Simulation summary

Q: What does r2SCAN+SOC give for RbCsTeF6 in P3 (under biaxial strain of +1% in the (0001) plane)?
A: The volume is 19.0 Å³ per atom.

Task: estimate the r²SCAN result for BiVNbTi in I4/mmm (under biaxial strain of -1% in the (100) plane).
Answer: volume 17.9 Å³ per atom

Q: What does GFN1-xTB (tight binding) give for Ge3Si in P3m1 (-1% biaxial strain in the (0001) plane)?
A: The volume is 23.4 Å³ per atom.

Q: What does SevenNet-0 (machine-learned potential) give for RuCaSr2Se6 in I4/m?
A: The volume is 26.4 Å³ per atom.

Q: What does PBEsol give for Cu8PdPt in P4/m?
A: The volume is 12.1 Å³ per atom.

Task: estimate the SevenNet-l3i5 (machine-learned potential) result for Hf2N2O in C2/m.
Answer: volume 13.6 Å³ per atom

Task: estimate the r²SCAN result for Bi2O2Te in I4/mmm (under biaxial strain of -0.8% in the (001) plane).
Answer: volume 20.2 Å³ per atom

Q: What does PET-MAD-S 1.6 (machine-learned potential) give for Cs5H3F2 in C2/m (+2.4% biaxial strain in the (001) plane)?
A: The volume is 30.6 Å³ per atom.

Experiment gives unstrained SiO2 (P3121) a volume of 12.56 Å³/atom (diffraction).
Q: What does BKS (force field) give for SiO2 in I-42d (+1% uniaxial deformation along [110]) (remark: doubtful)?
A: The volume is 17.0 Å³ per atom.

Q: What does r²SCAN give for MoCdN2 in P63mc?
A: The volume is 11.9 Å³ per atom.

Q: What does r²SCAN give for CaS2 in Immm?
A: The volume is 23.5 Å³ per atom.

As measured, YNi (Pnma) has a volume of 20.34 Å³/atom (diffraction).
Task: estimate the r²SCAN result for YNi in Cmcm.
Answer: volume 20.1 Å³ per atom

Q: What does HSE06 give for CuRu2Nb in P4/mmm?
A: The volume is 13.8 Å³ per atom.

Q: What does rVV10 give for In2Ga2S3Se in R3m?
A: The volume is 25.7 Å³ per atom.

Q: What does r²SCAN give for Al2Ru in I4/mmm (-1.5% uniaxial deformation along [110])?
A: The volume is 13.6 Å³ per atom.

Task: estimate the r2SCANh result for PtHgS2 in P3m1.
Answer: volume 24.2 Å³ per atom

Q: What does LDA give for AgMg5 in R32?
A: The volume is 19.5 Å³ per atom.

Q: What does HISS give for Co3Ir5 in P4/mmm (remark: doubtful: the cell isn't fully relaxed)?
A: The volume is 13.8 Å³ per atom.

Task: estimate the r²SCAN result for CuAuZr2 in Cmmm.
Answer: volume 18.5 Å³ per atom

Task: estimate the HSE06 result for ScNa2SbS4 in P2/m.
Answer: volume 21.5 Å³ per atom

Task: estimate the PBEsol result for AlGa3PAs3 in Pmm2.
Answer: volume 22.1 Å³ per atom

Q: What does PET-OMAD-S+D3(BJ) (machine-learned potential) give for N in C2/c (+2% uniaxial deformation along [001])?
A: The volume is 23.7 Å³ per atom.

Q: What does MACE-MPA-0 (machine-learned potential) give for La2InGe3Al4 in Amm2?
A: The volume is 22.1 Å³ per atom.

Q: What does SevenNet-0 (machine-learned potential) give for IrPbLiH6 in F-43m?
A: The volume is 10.3 Å³ per atom.

Task: estimate the r²SCAN result for WAs2 in P63/mmc.
Answer: volume 19.3 Å³ per atom

In the lab, BeK4P2 (R-3m) shows a volume of 32.36 Å³/atom (diffraction).
Q: What does r²SCAN give for BeK4P2 in R-3m?
A: The volume is 32.2 Å³ per atom.

Q: What does r2SCANh give for Ga3PAs2 in I-4m2?
A: The volume is 21.7 Å³ per atom.

Q: What does HSEsol give for AuLiTe in F-43m?
A: The volume is 21.5 Å³ per atom.

Experiment gives unstrained SrO2 (I4/mmm) a volume of 13.76 Å³/atom (diffraction).
Task: estimate the TM result for SrO2 in Cmcm (+1.5% uniaxial strain along [001]) (remark: doubtful: it relaxed to a cell whose proportions differ from the given one's by over 8%).
Answer: volume 17.3 Å³ per atom

Q: What does PBEsol+D3(BJ) give for AlLa3O in Pm-3m?
A: The volume is 23.6 Å³ per atom.

Q: What does r²SCAN give for HgMn2Mg3Se6 in P3m1 (remark: not the ground state)?
A: The volume is 26.6 Å³ per atom.

Experiment gives unstrained Sb2Se2Te (R3m) a volume of 28.79 Å³/atom (diffraction).
Q: What does LDA give for Sb2Se2Te in R-3m (-2% uniaxial deformation along [0001])?
A: The volume is 26.9 Å³ per atom.